First-principles data

Compound, Symmetry, Case, Theory, Remark, Result, lab value
Li4H8O4Br3Cl, Pm, "Ni_Li center (site 3 of 3), doped with 25% nickel", revTPSS, -, total spin moment per cell 1 Bohr magnetons; maximum atom-resolved spin moment 0.927 Bohr magnetons, -
(100)-oriented CuAgO surface, P4_322, 13.2 Å thick layer, optB88-vdW, -, vacuum work function 5.53 eV, -
CdGeCl6, -, two-dimensional structure, GGA-PBE, -, electron effective mass 2.75 m_e, -
alpha-SrSi2, -, -, revTPSS, -, formation energy from the elements -0.44 eV per atom, "SrSi2 (I41/amd): formation enthalpy = -120.9 kJ/mol, or -0.4177 eV/atom (298 K, Knudsen effusion mass spectrometry and weight loss)"
Cd4S3Se, Cm, -, GGA-PBE, -, unit-cell parameter a 15.62 angstrom; b 4.234 angstrom; c lattice constant 7.332 angstrom; mass density 4.843 g/cm^3; mean NN distance 2.576 angstrom; conventional unit cell angle β 118.0 degrees, -
ZrRuP, Pnma, "(001) surface, 3.6 Å film", GGA-PBEsol, -, surface formation energy 2.37 J m⁻², -
GeSi2N4, Cc, -, GFN1-xTB (tight binding), -, theoretical widest DOS gap near the Fermi level E_F 3.540 eV; theoretical HOMO-LUMO gap 3.540 eV, -
TaNbCN, R3m, "(11-20) surface, 9.4 Å film", optB88-vdW, doubtful: it includes the strain energy of another functional's geometry, surface formation energy 3.00 J m⁻², -
PtRbCsI6, F-43m, -, GGA-PBEsol, -, mass density 5.533 g/cm^3; mean NN distance 2.961 angstrom; unit-cell parameter a 11.21 angstrom; average distance between Rb and its 12 nearest neighbours 3.967 angstrom; average distance between Cs and its 12 nearest neighbours 3.967 angstrom, -
AlInCu2O4, P-3m1, -, GGA-PBEsol, -, electron effective mass 0.54 m_e, -
cuprite (Cu2O), -, -, DFT-LDA, -, formation energy from the elements -0.51 eV per atom, "formation enthalpy = -168.6 kJ/mol, or -0.5825 eV/atom (cubic)"
TiN, -, -, GGA-PBEsol, -, unit-cell parameter a 4.205 angstrom; mass density 5.529 g/cm^3; mean NN distance 2.102 angstrom; minimum nearest-neighbour distance 2.102 angstrom, "a = 4.23 Å, density = 5.43 g/cm³ (theoretical (fully dense) value)"
(11-20)-oriented θ-TaN surface, -, 7.4 Å thick layer, GGA-PBE, -, mean NN distance 2.150 angstrom; slab thickness between the outermost nuclei 5.715 angstrom; minimum nearest-neighbour distance 2.062 angstrom, -
Bi2Se, P-3m1, -, rev-vdW-DF2, doubtful, electronic density of states near the Fermi level (within about 0.4 eV) 0.461 states/eV per atom, -
(11-20)-oriented SiGe surface, P-3m1, 4.0-Å-thick slab passivated with hydrogen, HSE, -, VBM depth below vacuum 5.96 eV, -
Sn2TaSe6, P-3m1, "Sb_Sn center, substituted fraction x = 1/8", rev-vdW-DF2, doubtful: it includes the strain energy of another functional's geometry, substitution energy 0.67 eV, -